Formula; Space group; Case; Theory; Remark; Result; lab value
CuC4P3; Ima2; -; HSE06+D3(BJ); doubtful: it includes the strain energy of another functional's geometry; formation energy per atom 1.05 eV atom⁻¹; -
delafossite ScCuO2; R-3m; +4.5% biaxial strain in (0001), no Poisson relaxation; r2SCAN-L; -; me* 0.84 m_0; -
Ca2N2Cl; C2/c; -; DFT (PBEsol); -; average DOS within approximately ±0.2 eV of the Fermi level 0.383 states/eV per atom; -
Pt4Co4Ge; I4/mmm; -; r2SCAN meta-GGA; -; lowest zone-centre optic mode frequency (negative when imaginary) 76.28 cm^-1; -
C6F8O4; P-1; pressure: 3 GPa; HSE06+D3(BJ); -; computed band gap 4.37 eV; -
Hf5CoZn4; P4/mmm; -; PBEsol+SOC; -; average DOS within approximately ±0.2 eV of the Fermi level 0.498 states/eV per atom; -
Pb2HgSe2Cl2; C2/m; -; HSE06 hybrid DFT; doubtful: it relaxed to a cell whose proportions differ from the given one's by over 8%; formation energy per atom -0.70 eV atom⁻¹; -
HfO2; P42/nmc; -; PBEsol+SOC; -; atomic volume 10.8 A^3/atom; HfO2 (P21/c): volume = 11.53 Å³/atom (diffraction)
C4H10N4Se2; P21/c; -; DSH; -; computed Eg (direct) 4.952 eV; -
Na4ZnP2; R-3m; using the Na4ZnAs2 cell parameters; HSE12; -; computed Eg (direct) 1.746 eV; -
CrAu2; I4/mmm; under uniaxial strain of +2.4% in the [001] direction, other dimensions fixed; DFT-LDA; -; total magnetic moment per atom 0.00 μ_B/atom; -
C34H30N4S2; P-1; pressure: 2 GPa; r2SCAN+D3(BJ); -; "unit-cell edge length a 4.211 Å; lattice constant b 8.852 Å; lattice parameter c 16.58 Å; theoretical density 1.554 g/cm3; mean distance to the closest neighbouring atom 1.173 Å; shortest H–neighbor distance in the first coordination shell 1.078 Å"; -